DFT results

Compound	Space group	System	Theory	Remark	Result	measured
Pt₄Si₇	Fd3̄m, no. 227	-	PBEsol	-	surface energy weighted by Wulff facet area fractions 1.09 J m⁻²; flatness of the Wulff construction 1; crystal elongation from the Wulff construction 1; 5 nm particle formation energy -0.368 eV atom⁻¹	-
BAs₃O₆	P2₁, no. 4	-	HSE06	-	heat of formation -1.51 eV atom⁻¹	-
IrSn₂O₆	Cmmm, no. 65	-	r²SCAN	-	heat of formation -1.51 eV atom⁻¹	-
TlTe₂(101) slab	I4/mcm, no. 140	-	r²SCAN	-	surface energy σ 0.16 J m⁻²	-
Ag₂GeTeS₂	Imm2, no. 44	-	r2SCAN+rVV10	-	heat of formation -0.20 eV atom⁻¹	-
WTiC₂(101̄0) slab	P6₃/mmc, no. 194	-	r²SCAN	-	vacuum work function 4.16 eV	-
Mn5O8	C2/m	(100) surface, slab: large	learned potential, on a structure that it relaxed and DFT didn't	-	E_ads(H) from an ML potential on its own relaxed geometry without DFT relaxation -0.96 eV	-
TcSn₁₆Zr₆CeO₄₈	C2/m, no. 12	pH: 7	a Pourbaix diagram (r2SCAN, with tabulated energies of ions and oxides)	-	Pourbaix decomposition energy at pH 7 and 1.23 V 0.14 eV atom⁻¹; fraction of non-O, non-H atoms dissolved or released as gas at pH 7 and 1.23 V 4 %; volume of O-bearing solid corrosion products normalized to the volume of material consumed (pH 7, 1.23 V) 0.9	-
Hf₄Sc₂SrS₁₂	P3̄1m, no. 162	-	r2SCAN+rVV10	-	G-modulus 26 GPa; tensile modulus 66 GPa	-
MgLi₂SiTe₄	Pc, no. 7	-	HSE06	-	calculated band gap Eg 2.52 eV	-
CoTa	Pm3̄m, no. 221	-	r²SCAN	-	heat of formation -0.21 eV atom⁻¹	-
Pd₂ScLu	Fm3̄m, no. 225	-	r²SCAN	-	crystal density 9.49 g/cm3; formation energy with respect to competing phases 13 meV per atom; cohesive energy of the solid 5.05 eV atom⁻¹; total density of states (TDOS) at EF 0.57 per eV per atom	-
Re₅WZr₃(401) slab	Cmcm, no. 63	-	r²SCAN	-	surface energy σ 3.13 J m⁻²	-
BiIn3Te4	I4/mmm	-	r2SCAN+rVV10	-	heat of formation -0.32 eV atom⁻¹	-
Al₅C₃N	P6₃/mmc, no. 194	-	r²SCAN	-	crystal density 3.09 g/cm3; formation energy with respect to competing phases 46 meV per atom; cohesive energy of the solid 5.56 eV atom⁻¹	Al5C3N (P63mc): density 3.039 g/cm³ (X-ray density, X-ray diffraction)
ZnErTlS₃(0001) slab	R3̄m, no. 166	-	r2SCAN+rVV10	4f levels left out	χ (semilocal DFT) 2.45 eV; ionisation energy I at the semilocal level 4.05 eV	-